DFT results

| Compound | Space group | Case | Functional | Remark | Average volume per atom [A^3/atom] | lab value |
|---|---|---|---|---|---|---|
| Lu2O9Sc3Y | #156 | -1.5% (0001) biaxial strain | DFT-r2SCAN | - | 12 | - |
| HfTa2NbSi4 | Pmm2 | - | DFT (LDA) | - | 16 | - |
| spinel CdS4Y2 | - | - | DFT-PBE | - | 26 | - |
| GaN2Sc | #156 | +1% (11-20) biaxial strain | PET-OMAD-S (machine-learned potential) | - | 13 | - |
| Pd | Fm-3m | - | MACE-MPA-0 (machine-learned potential) | - | 16 | volume 14.71 Å³/atom (diffraction) |
| C2NbSi2TiZr2 | #25 | +1.6% (010) biaxial strain | DFT-r2SCAN | - | 16 | - |
| N5Ta4W | #187 | +1% uniaxial strain parallel to [0001] | DFT-r2SCAN | - | 11 | - |
| Al5BSb6 | #156 | - | DFT-r2SCAN | - | 28 | - |
| Bi2La | #64 | -1% (010) biaxial strain | DFT-PBEsol | - | 31 | - |
| LiRh | #187 | -1% (0001) biaxial strain | DFT-r2SCAN | - | 13 | - |
| CN4Nb4SiTa4 | #21 | - | MACE-MPA-0 (machine-learned potential) | - | 13 | - |
| NbO8Sc2Ta | #3 | -1.5% uniaxial strain parallel to [001] | DFT-r2SCAN | - | 12 | - |
| GaLaO3 | #74 | -0.8% (010) biaxial strain | DFT-PBEsol | - | 12 | unstrained GaLaO3 (Pnma): volume 11.74 Å³/atom (diffraction) |
| Al2CGeMg | #156 | +2.4% uniaxial strain parallel to [0001] | DFT-PBE | - | 16 | - |
| N3Ta2V | #174 | - | PW91 | - | 11 | - |
| HfSe4Zr | #119 | pressurized to 4.5 GPa | DFT-PBE | - | 24 | - |
| PtS2Se2Sn | #6 | - | PET-OMat-S+D3(BJ) (machine-learned potential) | - | 21 | - |
| 21R-SiC | R3m | - | DFT-PBE | - | 10 | SiC (P3m1): volume 10.35 Å³/atom (diffraction) |
| wurtzite MgO | P63mc | - | DFT (LDA) | - | 12 | MgO (Fm-3m): volume 9.34 Å³/atom (296 K, diffraction) |
| CuPtSn2 | #164 | -0.8% (0001) biaxial strain | PET-OMAD-S (machine-learned potential) | - | 19 | - |
| TiO | P42/mmc | at 10 GPa | MACE-MPA-0 (machine-learned potential) | doubtful: it relaxed to a cell whose proportions differ from the given one's by over 8% | 11 | TiO (Fm-3m) at ambient pressure: volume 9.11 Å³/atom (diffraction) |
| BCoFe | #46 | +3% (001) biaxial strain | DFT-PBEsol | - | 9 | - |
| MoSe4Ta | #187 | - | r²SCAN+rVV10 | - | 22 | - |
| AgCo2Ni | Pmm2 | - | DFT-PBE | - | 13 | - |
| O6PbSr2Ti | #123 | - | SevenNet-0 (machine-learned potential) | - | 14 | - |
| SSeTi | #164 | - | rVV10 | - | 21 | - |
| C2Si2SnTa | #44 | - | MACE-MPA-0 (machine-learned potential) | - | 15 | - |
| cubic antiperovskite Ca3OSi | - | - | DFT (LDA) | - | 20 | Ca3OSi (Pnma): volume 20.98 Å³/atom (diffraction) |
| In4AsP3 | P-43m | - | DFT (LDA) | - | 25 | - |
| C5Ta2Ti2V | #166 | -1.5% (0001) biaxial strain | PET-OMAD-S (machine-learned potential) | - | 10 | - |
| AlGaO6Sc2 | #187 | - | DFT-PBEsol | - | 11 | - |
| 2Ha-Se2Ta | - | - | PBE+D3(BJ) | - | 21 | volume 21.58 Å³/atom (diffraction) |